DFT results

| formula | space group | system | method | V/N [Å^3/atom] | experiment |
|---|---|---|---|---|---|
| rhombohedral ordered PbZr$_{0.5}$Ti$_{0.5}$O$_3$ | R3m, No. 160 | - | PBE | 13.9 | - |
| tetragonal O$_6$PbSr$_2$Ti | I4/m, No. 87 | - | SevenNet-l3i5+D3(BJ) (machine-learned potential) | 13.4 | - |
| SrTi2ZrO6 | P4/mmm | at 12 GPa | PBE | 11.1 | - |
| HfTa4C5 | Immm | - | MACE-MPA-0 (machine-learned potential) | 11.4 | - |
| hexagonal Ca$_3$SeTe$_2$ | P$\bar{6}$m2, No. 187 | - | PET-OMat-S (machine-learned potential) | 31.0 | - |
| LaRu2P2 | I4/mmm | - | PBE | 17.8 | - |
| orthorhombic B$_2$CoFe | Pmn2$_1$, No. 31 | - | MACE-MPA-0 (machine-learned potential) | 7.7 | - |
| tetragonal Ga$_3$Nb | I4/mmm, No. 139 | - | PET-OMAD-S (machine-learned potential) | 15.5 | volume 15.65 Å³/atom (293 K, diffraction) |
| tetragonal Ga$_2$Pd$_2$Sr | I4/mmm, No. 139 | - | r2SCAN | 20.2 | - |
| monoclinic NbO$_8$Ti$_3$ | C2/m, No. 12 | - | PBE | 11.0 | - |
| cubic C$_7$Si | P$\bar{4}$3m, No. 215 | biaxially strained by +2% in the (001) plane | PBEsol | 7.0 | - |
| PbZr3O4F6 | Fm-3m | +1.5% biaxial strain in the (001) plane | CHGNet 0.3.0 (machine-learned potential) | 12.3 | - |